Calculated properties

crystal, symmetry, system, observed, theory, remark, result
1T-TaS2, -, -, -, OFR2, -, electronic density of states near the Fermi level (within about 0.2 eV) 0.526 states/eV per atom; average Fermi velocity 5.075 10⁵ m/s
PtPd2Te3Se3, P3m1, -, -, LAK, -, electronic density of states near the Fermi level (within about 0.2 eV) 0.382 states/eV per atom
YSc2Pd3 intermetallic, "P4/mmm, No. 123", "ε_biax = +1.6% in the (001) plane, all other strains zero", -, TASK, -, electronic density of states near the Fermi level (within about 0.2 eV) 0.564 states/eV per atom
In2CuTiS4 (indium copper titanium sulfide), "Amm2, No. 38", -, -, DFT (PBEsol), -, electronic density of states near the Fermi level (within about 0.2 eV) 0.557 states/eV per atom
VMoNi8, P4/m, -0.8% uniaxial strain along [100], -, AM05, -, electronic density of states near the Fermi level (within about 0.2 eV) 1.190 states/eV per atom
Co3GeO4, I-42m, -, -, DFT (r2SCAN), -, electronic density of states near the Fermi level (within about 0.2 eV) 0.313 states/eV per atom; spin polarization near the Fermi level -84.13 %; largest atomic spin magnetic moment 2.281 Bohr magnetons
CoIr3, I4/mmm, on the lattice of CoPt3, -, DFT (LDA), -, electronic density of states near the Fermi level (within about 0.2 eV) 1.275 states/eV per atom; average Fermi velocity 4.045 10⁵ m/s; spin polarization near the Fermi level 1.10 %; largest atomic spin magnetic moment 1.075 Bohr magnetons; MAE per atom (> 0 for easy axis) -0.556 meV atom⁻¹; magnetocrystalline anisotropy energy density (positive for an easy axis) -6.480 MJ/m³
V5Se4 (vanadium selenide), "I4/m, No. 87", pressure: 4 GPa, -, DFT (PBEsol), -, electronic density of states near the Fermi level (within about 0.2 eV) 0.670 states/eV per atom
ordered YIn0.5Ga0.5, "P4/mmm, No. 123", -, -, DFT (r2SCAN), doubtful, electronic density of states near the Fermi level (within about 0.2 eV) 0.467 states/eV per atom; average Fermi velocity 4.442 10⁵ m/s
NiAs-type ZrTe, -, -, -, DFT (r2SCAN), -, electronic density of states near the Fermi level (within about 0.2 eV) 0.383 states/eV per atom; total-energy difference E − E_I41md 68.86 meV atom⁻¹
Ru2Mo2Si3Ge, P4mm, -, -, DFT (LDA), -, electronic density of states near the Fermi level (within about 0.2 eV) 0.616 states/eV per atom
CrRhAs (chromium rhodium arsenide), "P-62m, No. 189", magnetic ordering: UUD, "CrRhAs (P-62m): ordered moment 2.21 μB (for Cr, 3.5 K, neutron powder diffraction)", DFT (LDA), -, electronic density of states near the Fermi level (within about 0.2 eV) 0.894 states/eV per atom; spin polarization near the Fermi level 3.13 %; largest atomic spin magnetic moment 2.627 Bohr magnetons
MnPd intermetallic, "P4/mmm, No. 123", -, "MnPd (CuAuI type, P4/mmm): ordered moment 4.4 μB (for Mn, 298 K, neutron diffraction)", hybrid DFT (HSE06), not the ground state, electronic density of states near the Fermi level (within about 0.2 eV) 0.261 states/eV per atom; spin polarization near the Fermi level -24.21 %; largest atomic spin magnetic moment 4.378 Bohr magnetons
Y6C2N, C2/m, -1.5% biaxial strain in the (010) plane, -, DFT (r2SCAN), -, electronic density of states near the Fermi level (within about 0.2 eV) 0.659 states/eV per atom; strain energy Es 5.257 meV atom⁻¹; ⟨σ∥⟩ (tension positive) -2.525 GPa
ordered GeS0.5Se1.5, "Pm, No. 6", -, -, rev-vdW-DF2, -, electronic density of states near the Fermi level (within about 0.2 eV) 0.285 states/eV per atom
Sc4AgNi2Hg intermetallic, "R-3m, No. 166", -, -, hybrid DFT (HSE06), -, electronic density of states near the Fermi level (within about 0.2 eV) 0.523 states/eV per atom
PdNb2S6, C2/m, -1.2% biaxial strain in the (010) plane, -, vdW-DF2, -, electronic density of states near the Fermi level (within about 0.2 eV) 0.145 states/eV per atom; strain energy Es 1.955 meV atom⁻¹; ⟨σ∥⟩ (tension positive) -1.258 GPa
Y2Ni4AlGe3 (yttrium nickel aluminum germanide), "P-4m2, No. 115", -3% axial strain in the [100] direction, -, r2SCAN+rVV10, -, electronic density of states near the Fermi level (within about 0.2 eV) 0.605 states/eV per atom
La3Ru2Si3, C2/m, on the lattice of La3Ru2Ge3, -, r2SCAN+D3(BJ), -, electronic density of states near the Fermi level (within about 0.2 eV) 0.391 states/eV per atom
BaSrMg2In6 intermetallic, "C222, No. 21", "biaxial ε∥ = -4.5%, (001) plane", -, r2SCAN+SOC, -, electronic density of states near the Fermi level (within about 0.2 eV) 0.319 states/eV per atom
Ba2Cu2PSbF2, "P4mm, No. 99", -, -, DFT (PBEsol), -, electronic density of states near the Fermi level (within about 0.2 eV) 0.346 states/eV per atom
Ta5Ti3, Im-3m, on the lattice of Ta5W3, -, hybrid DFT (HSE06), -, electronic density of states near the Fermi level (within about 0.2 eV) 1.440 states/eV per atom
NbPt5Zn2 intermetallic, "I4/mmm, No. 139", "biaxial ε∥ = -3%, (001) plane", -, DFT (r2SCAN), -, electronic density of states near the Fermi level (within about 0.2 eV) 0.337 states/eV per atom; ⟨σ∥⟩ (tension positive) -9.930 GPa
Cr3Si-type Nb3Al, -, -1.5% axial strain in the [001] direction, -, DFT (r2SCAN), -, electronic density of states near the Fermi level (within about 0.2 eV) 1.379 states/eV per atom; strain energy Es 0.353 meV atom⁻¹; uniaxial stress (tension positive) -2.008 GPa